Calculated properties

| crystal | space group | system | method | calculated direct gap Eg,dir [eV] | expt. |
|---|---|---|---|---|---|
| Zn2SSe | P-4m2 | - | GW (G₀W₀@PBE) | 2.612 | - |
| Al4P3As | Cm | +2.4% biaxial strain in the (001) plane | PBE0@PBE | 2.904 | - |
| rubidium telluride | P6_3/mmc, #194 | at p = 4.5 GPa | HSE06 | 3.036 | - |
| SnGeTe2 | C2/m, #12 | - | mBJ | 0.370 | - |
| tantala | Pbam, #55 | - | PBE0 | 5.202 | Ta2O5 (Amm2): band gap = 4.0 eV (powder, diffuse reflectance) |
| beta-silicon nitride | - | - | PBE | 4.446 | Si3N4 (c (cubic), Fd-3m): band gap = 4.8 eV |
| GeSiN2O | Cm | +3% uniaxial strain along [010] | optB88-vdW | 3.060 | - |
| scheelite-type NaO4I | - | - | GW (G₀W₀@PBE) | 4.364 | - |
| Pb8SSe4Te3 | P3m1, #156 | - | PBE0@PBE | 2.034 | - |
| Ba2ZrTiO6 (barium zirconium titanium oxide) | P4/mmm, #123 | - | LDA | 1.957 | - |
| zirconium titanate | P-4m2, #115 | at p = 12 GPa | HSE06 | 4.045 | ZrTiO4 (alloy, Pbcn) at ambient pressure: band gap = 3.65 eV (diffuse reflectance at room temperature) |
| Zn2SnGeO6 | R3, #146 | - | PBE+U | 1.793 | - |
| cubic GeTe | Fm-3m | - | r2SCAN | 0.154 | - |
| Be10ZnCdO12 (beryllium zinc cadmium oxide) | P1, #1 | +3% (010) biaxial strain | HSE06@PBE | 4.701 | - |
| SrS | Fm-3m | on the lattice of CaS | HSE06@PBE | 3.501 | unstrained SrS (phase not stated): smallest direct gap = 4.83 eV (2 K, at X) |
| h-BN | P63/mmc | -3% uniaxial strain along [1-100] | HSE06@PBE | 4.893 | BN (hexagonal (layered), P63/mmc): smallest direct gap = 6.42 eV (film, 300 K, photocurrent excitation spectroscopy) |
| lead(II) chloride | Fm-3m, #225 | uniaxial [110] strain of +3% | PBE | 3.746 | unstrained PbCl2 (orthorhombic, Pnma): band gap = 4.88 eV (298 K) |
| Bi2VAsO8 | I-4, #82 | +1.6% (110) biaxial strain | r2SCAN0 | 4.665 | - |
| NaLaZr2O6 (sodium lanthanum zirconium oxide) | P4/mmm, #123 | at p = 2 GPa | HSE06@PBE | 5.252 | - |
| MgHgZn2O4 | P3m1 | - | HSE06 | 0.931 | - |
| TiWO5 | Pmn21 | - | LDA | 0.924 | - |
| CdZnO2 | P3m1 | - | revPBE+D3 | 0.189 | - |
| GaAl4P5 | Imm2 | -1% uniaxial strain along [010] | PBE+D3(BJ) | 1.664 | - |
| PbSiS4 | I-4, #82 | at p = 3 GPa | rev-vdW-DF2 | 0.644 | - |